Simulation summary

[GGA-PBE] gahnite (zinc aluminate), (001) biaxial strain, ε = -1.5%: electron band mass = 0.34 mₑ
[GGA-PBE] TlPb3 (space group Fm-3m): electronic density of states near the Fermi level (within about 0.2 eV) = 0.615 states/eV per atom
[GGA-PBEsol] La8O8STe3 (space group P4/mmm): ΔEf = -3.10 eV per atom
[GGA-PBEsol] ZrTiNbN3 (space group P3m1), +3.6% shear strain between [11-20] and [0001]: electronic density of states near the Fermi level (within about 0.2 eV) = 0.397 states/eV per atom, strain energy per atom = 8.782 meV per atom, shear stress = 7.616 GPa
[DFT-LDA] ordered PbS0.25Se0.75 (space group Pmm2) (remark: doubtful; without LO-TO splitting): highest phonon wavenumber at q = 0 (without LO–TO splitting) = 181 cm⁻¹
[GGA-PBEsol] InGaAl2N4 (space group Aem2): ΔEf = -0.83 eV per atom
[r²SCAN] Ta2ZrMoC2 (space group P3m1), using the Ta2VMoC2 cell parameters: electronic density of states near the Fermi level (within about 0.2 eV) = 0.430 states/eV per atom
[PBE+U] Tl2CoAlF7 (space group Imma): cell volume per atom = 15.3 Å3/atom
[SCAN] hexagonal diamond silicon (space group P6_3/mmc), +2.4% strain applied along the [1-100] axis: strain energy per atom = 6.507 meV per atom, σ (uniaxial, tension positive) = 4.352 GPa
[rev-vdW-DF2] Ge8SSe7 (space group Pm), +1.2% shear strain between [010] and [100]: mean nearest-neighbour (NN) spacing = 2.566 Å, distance from sulfur to the closest atom in its first coordination shell = 2.442 Å, d_max from S to its first coordination shell = 2.514 Å
[r²SCAN] Y3Sc2AlN6 (space group Cm), (100) biaxial strain, ε = -0.8%: cell volume per atom = 12.6 Å3/atom
[GGA-PBEsol] Li2InPb (space group Fm-3m): lowest zone-center optical phonon frequency (negative if imaginary) = 71.90 cm⁻¹
[PET-OMat-S (machine-learned potential)] FeAl2F9 (space group P-3m1), +2% biaxial strain in the (0001) plane: strain energy per atom = 5.002 meV per atom, average in-plane stress (tensile positive) = 3.071 GPa
[revPBE+D3(BJ)] wurtzite CdTe (space group P63mc): calculated bandgap energy = 0.99 eV [observed: CdTe (P63mc): band gap = 1.47 eV (film, UV-Vis absorption)]
[PBE+D3(BJ)] Nb2Mo2S7Se (space group P3m1): ΔEf = -1.04 eV per atom
[PW91] Na2HgO2 (space group I4/mmm), (001) biaxial strain, ε = +2.4%: electron band mass = 0.56 mₑ
[LAK] zinc blende gallium nitride (space group F-43m): isotropic shear modulus μ (Hill approximation) = 89.02 GPa, E_VRH = 227.6 GPa, C11 = 230.0 GPa, C12 = 141.9 GPa, C44 = 142.0 GPa [observed: C11 = 285 GPa (4.7 K, picosecond acoustics); GaN (F-43m): Young's modulus = 293 GPa (film, Berkovich nanoindentation), C12 = 149 GPa (film, 515 nm, 295 K, surface Brillouin scattering), C44 = 157.7 GPa (film, 515 nm, 295 K, surface Brillouin scattering); GaN (hexagonal, P63mc): shear modulus = 121 GPa (Voigt average of measured single-crystal stiffnesses)]
[GLLB-SC] Si3CO8 (space group C2): directionally averaged hole effective mass (harmonic mean) = 2.988 mₑ
[r²SCAN] AuCu4Al5 (space group C2/m) (remark: doubtful: it includes the strain energy of another functional's geometry): ΔEf = -0.27 eV per atom
[PET-MAD-S 1.6 (machine-learned potential)] ordered In0.5Ga0.5Sb (space group Ima2): longitudinal wave velocity of the polycrystalline aggregate = 3.690 km/s, polycrystalline shear wave velocity = 2.064 km/s, Debye temperature (elastic) = 215.6 K
[MACE-MPA-0 (machine-learned potential)] Hf2VN3 (space group P2/m), (001) biaxial strain, ε = +1.2%: strain energy per atom = 3.897 meV per atom, average in-plane stress (tensile positive) = 4.722 GPa
[GGA-PBEsol] Pd2Pb3 (space group P-3m1): c-axis resistivity–mean free path product = 11.66 10⁻¹⁶ Ω m²
[GGA-PBE] ordered Hf0.25Ti0.75O2 (space group C2/m), -1.5% strain applied along the [001] axis: a = 9.460 Å, unit-cell edge length b = 6.092 Å, cell parameter along the c axis = 4.637 Å, calculated density = 5.594 g cm⁻³, mean nearest-neighbour (NN) spacing = 1.974 Å, distance from titanium to the closest atom in its first coordination shell = 1.952 Å
[PET-OMAD-S+D3(BJ) (machine-learned potential)] SnTiI8 (space group P2): lowest zone-center optical phonon frequency (negative if imaginary) = 27.54 cm⁻¹